{"compound": "CdCl2", "space_group": "No. 166", "system": "two-dimensional crystal, thickness of 5 layers", "method": "HSE06@PBE", "ionization potential (IP) [eV]": 8.88}
{"compound": "Ba2SnO4", "space_group": "I4/mmm", "system": "(001) surface, 20.2 Å film", "method": "PBE", "ionization potential (IP) [eV]": 3.67}
{"compound": "CaCdI4", "space_group": "No. 10", "system": "two-dimensional crystal, thickness of 4 layers", "method": "HSEsol", "ionization potential (IP) [eV]": 7.14}
{"compound": "CdGeAs2", "system": "(110) slab, ~8 Å thick, indexed on the ordered crystal's axes, outermost As replaced by Bi", "method": "HSEsol", "ionization potential (IP) [eV]": 4.83}
{"compound": "lonsdaleite (C)", "space_group": "No. 194", "system": "(0001) surface plane, 8.3-Å-thick slab passivated with hydrogen", "method": "PBE+D3(BJ)", "ionization potential (IP) [eV]": 3.39}
{"compound": "BiSbTe3", "space_group": "No. 160", "system": "two-dimensional crystal, 1 ML", "method": "PBE+D3(BJ)", "ionization potential (IP) [eV]": 5.10}
{"compound": "zincblende GaN", "system": "(110) surface plane, 9.6 Å thin film", "method": "r2SCAN", "ionization potential (IP) [eV]": 6.00, "expt.": "GaN (P63mc): ionisation energy = 7.5 eV (p-type; sum of electron affinity and band gap)"}
{"compound": "rhombohedral BiI3", "system": "two-dimensional crystal, 1 ML", "method": "LDA", "ionization potential (IP) [eV]": 6.76, "expt.": "BiI3 (R-3): ionisation energy = 6 eV (film, ultraviolet photoelectron spectroscopy)"}
{"compound": "In2GaP2As", "space_group": "No. 44", "system": "(010) surface plane, 12.3 Å thin film", "method": "vdW-DF-C09", "ionization potential (IP) [eV]": 4.88}
{"compound": "MgZnO2", "space_group": "Pmc21", "system": "(010) surface, 11.2 Å film", "method": "r²SCAN+rVV10", "ionization potential (IP) [eV]": 5.18}
{"compound": "ordered Sc0.5In0.5N", "system": "(010) slab, thickness ≈ 9 Å, Al substituted for the outermost Sc", "method": "PBEsol", "ionization potential (IP) [eV]": 4.80}
{"compound": "WMo2S4Se2", "system": "two-dimensional crystal", "method": "PBE+rVV10L", "ionization potential (IP) [eV]": 5.62}
{"compound": "PbCdSSe", "space_group": "No. 160", "system": "(11-20) surface plane, 6.3 Å thin film", "method": "HSE06", "ionization potential (IP) [eV]": 5.80}
{"compound": "PbBr2", "space_group": "No. 186", "system": "two-dimensional crystal, thickness of 2 layers", "method": "PBEsol", "ionization potential (IP) [eV]": 6.71}
{"compound": "CsCNO", "space_group": "Pnma", "system": "(100) surface, 11.7 Å film", "method": "vdW-DF-cx", "ionization potential (IP) [eV]": 5.87}
{"compound": "GaS", "space_group": "No. 186", "system": "two-dimensional crystal, thickness of 3 layers", "method": "HSE06@PBE", "ionization potential (IP) [eV]": 6.26, "expt.": "GaS (P63/mmc): ionisation energy = 6.5 eV (ultraviolet photoemission in ultrahigh vacuum)"}
{"compound": "Cd3SeTe2", "space_group": "No. 44", "system": "(100) surface plane, 4.5 Å thin film", "method": "WC", "ionization potential (IP) [eV]": 5.53}
{"compound": "MgZn2Te3", "system": "(100) film, about 11 Å thick ({110} on the underlying cubic axes), with Se for the outermost Te", "method": "LDA", "ionization potential (IP) [eV]": 5.57}
{"compound": "HfSn3Se8", "space_group": "No. 10", "system": "two-dimensional crystal, 1 ML", "method": "r2SCAN", "ionization potential (IP) [eV]": 6.11}
{"compound": "demicheleite-(I) (BiSI)", "system": "(010) surface plane, 4.2 Å thin film", "method": "PBE0@PBE", "ionization potential (IP) [eV]": 7.28, "expt.": "BiSI (Pnma): ionisation energy = 6.1 eV (approximate, BiOI contamination on sample surface)"}
{"compound": "1T-HfS2", "space_group": "No. 164", "system": "two-dimensional crystal, thickness of 3 layers", "method": "PBE+D3(BJ)", "ionization potential (IP) [eV]": 6.30}
{"compound": "MnBi2Se2Te2", "space_group": "R-3m", "system": "sheet, 2 layers", "method": "LDA", "ionization potential (IP) [eV]": 4.83}
{"compound": "PbSnO2", "space_group": "No. 99", "system": "two-dimensional crystal, 1 ML", "method": "LDA", "remark": "doubtful", "ionization potential (IP) [eV]": 4.59}
{"compound": "alpha-GeSe", "space_group": "No. 62", "system": "two-dimensional crystal, thickness of 4 layers", "method": "HSE06@PBE", "ionization potential (IP) [eV]": 4.91, "expt.": "GeSe (orthorhombic layered, Pnma): ionisation energy = 5.48 eV (XPS)"}